DFT results

1. (11-20) α-thallium surface, 8.6 Å film: DFT (PBEsol) E_vac − EF 3.64 eV [experimental value: Tl (P63/mmc): work function 3.84 eV (compiled value for the polycrystalline element)]